Simulation summary

Ga3ZrO6 (C2/m) by r2SCAN meta-GGA → density ρ 4.90 g/cc, energy relative to competing phases 58 meV atom⁻¹, cohesive energy (E$_{coh}$) 5.59 eV/atom
triclinic lanthanum iron vanadium oxide La$_2$FeVO$_6$ (P-1) by r2SCAN+U → bulk modulus 166 GPa
trigonal Ni$_4$RhIn intermetallic (P3m1) by r2SCAN meta-GGA → formation energy from the elements 0.0 eV/atom
WTcO4 (I41md) by r2SCAN meta-GGA → volume 11 Å³ per atom
triclinic ZnGeO$_2$ (P1) by r2SCAN meta-GGA → density ρ 5.72 g/cc, energy relative to competing phases 94 meV atom⁻¹, cohesive energy (E$_{coh}$) 4.20 eV/atom
orthorhombic Mg$_4$Te$_3$S (Pmm2) by diffusion Monte Carlo on cohesion (with LDA's fixed nodes) → E$_{coh}$ (DMC) 3.26 eV/atom
monoclinic magnesium cobalt antimonide MgCoSb$_6$ (C2/c) by r2SCAN+rVV10 → net magnetization 0.0 μ_B/atom
cubic NaLi$_2$Cu$_3$Ir$_2$O$_{12}$ (Pn-3) by r2SCAN+U → net magnetization 0.0 μ_B/atom
tetragonal chromium boride Cr$_5$B$_2$ (P4/mbm) by r2SCAN meta-GGA → density ρ 6.25 g/cc, energy relative to competing phases 298 meV atom⁻¹, cohesive energy (E$_{coh}$) 4.20 eV/atom, electronic density of states at the Fermi level N(E$_F$) 0.61 per eV per atom
orthorhombic zinc chromium oxide Zn$_3$Cr$_2$O$_8$ (Cmce) by r2SCAN+U → density ρ 5.02 g/cc, energy relative to competing phases 108 meV atom⁻¹, electronic density of states at the Fermi level N(E$_F$) 0.08 per eV per atom
triclinic CrC$_3$O$_6$ (P-1) by r2SCAN+U+rVV10 → volume 10 Å³ per atom
Zn3NiS5 (Pmn21) by r2SCAN+rVV10 → maximum local moment m$_{max}$ 1.35 Bohr magnetons, magnetic polarization J 0.00 T, ferromagnetic stabilization energy relative to the lowest competing magnetic order -151 meV per magnetic atom
Sc4C2OCl2 (P63mc) by r2SCAN meta-GGA → calculated energy gap 0.0 eV
rhombohedral platinum telluride PtTe (R-3m) by r2SCAN meta-GGA → volume 24 Å³ per atom [lab value: volume = 22.65 Å³/atom (diffraction)]
cubic Fe$_4$Rh$_3$Ir$_9$ intermetallic (Pm-3m) by r2SCAN meta-GGA → maximum local moment m$_{max}$ 3.25 Bohr magnetons, magnetic polarization J 0.00 T, absolute spin polarisation at the Fermi level 0.00 %, ferromagnetic stabilization energy relative to the lowest competing magnetic order -40 meV per magnetic atom
orthorhombic Ca$_3$GeS$_2$(010) (Cmcm) by r2SCAN meta-GGA → work function 2.0 eV